Computed values

formula, space group, case, theory, result, expt.
rhombohedral AsF6Rb, R-3, -, SevenNet-l3i5 (machine-learned potential), formation energy -2.5 eV atom⁻¹, -
tetragonal AlCo2Ti, P4/mmm, biaxially strained by +3% in the (110) plane, PBE, mean magnitude of the group velocity on the Fermi surface 2.793 10⁵ m/s; spin polarization around the Fermi energy 50.83 %; ΔE vs. the undeformed cell 19.48 meV atom⁻¹, -
LuRu3C, Pm-3m, -, r²SCAN, cell volume per atom 14 Å^3/atom, -
hexagonal AlNiZr, P-62m, biaxially strained by -4.5% in the (0001) plane, LDA, calculated E_gap 0.0 eV, -
trigonal As3In6PSb2, P3m1, biaxially strained by -2.4% in the (0001) plane, PBEsol, "near-Fermi-level density of states (DOS, window half-width ≈ 0.4 eV) 0.458 states/eV per atom", -
MoTe2, -, freestanding sheet, PBEsol, in-plane ⟨Y2D⟩ 86.67 N/m, -
clausthalite (PbSe), -, -1.6% [110] uniaxial strain, PBEsol, cell volume per atom 28 Å^3/atom, "unstrained PbSe (Fm-3m): volume 28.67 Å³/atom (298 K, diffraction)"
HfZr3O8, P-42m, -1% biaxial strain in the (110) plane, PBEsol, "lowest zone-center optical phonon frequency (negative if imaginary) 93.23 1/cm; relative permittivity εr (electronic contribution, averaged over directions) 5.508; long-wavelength index of refraction (isotropic average) 2.347", -
monoclinic PtS4Zr, P2/m, -, PBE+D3(BJ), calculated smallest direct gap 0.816 eV, -
wurtzite OZn, -, "uniaxial [0001] strain of +2.4%, laterally clamped", Tersoff (force field), lowest zone-center optical phonon frequency (negative if imaginary) 60.69 1/cm, -
monoclinic NbS5Ta, Cm, -, mBJ, calculated smallest direct gap 1.043 eV, -
cubic AsGa4P3, P-43m, -, GW (G0W0 from PBE), calculated smallest direct gap 1.797 eV, -